Simulation summary

Experiment gives unstrained CdTe (zinc blende, F-43m) a band gap of 1.5 eV. Calculations on cadmium telluride (CdTe) (No. 136) (shear strain of +2.25% between the [001] and [110] directions) with GLLB-SC yield a theoretical smallest direct gap of 1.483 eV. Calculations on Mg6 S1 Se1 Te4 (No. 156) with r2SCAN yield a mean electron mass of 0.28 electron masses. With r2SCAN, we obtain for Co1 Hf6 Se2 (No. 189) (+2.4% strain applied along the [1-100] axis) a density of states within about 0.2 eV of the Fermi level of 0.488 states/eV per atom, an energy relative to the unstrained cell of 5.155 meV/atom and a uniaxial stress, positive in tension of 3.774 GPa. With MACE-MPA-0 (machine-learned potential), we obtain for FeB-type hafnium monosilicide a bulk modulus of 160 GPa. With PBEsol, we obtain for Ag3 Al1 S4 (No. 121) (cell parameters taken from Cu$_{3}$AlS$_{4}$) a density of states within about 0.2 eV of the Fermi level of 0.562 states/eV per atom. With MS2, we obtain for B1 Pt6 Ti2 (No. 225) a net moment of 0.29 μB per atom. Measurements on BaF2 (Fm-3m) at ambient pressure find a smallest direct gap of 11.0 eV (far-UV reflectance). Calculations on Ni2In-type barium fluoride (under an applied pressure of 4 GPa) with HSE06 yield a theoretical smallest direct gap of 8.095 eV, a hole mass (harmonic mean over directions) of 2.161 m_e and a median energy of the optical transitions of 15.40 eV. Calculations on Ag1 Al4 Cu1 (No. 12) with r2SCAN yield a density of 5.016 g/cm³, a mean distance to the nearest neighbour of 2.738 Å, a lattice constant a of 8.735 Å, a lattice constant b of 3.885 Å, a lattice constant c of 5.769 Å and a β of the conventional cell of 109.1 °.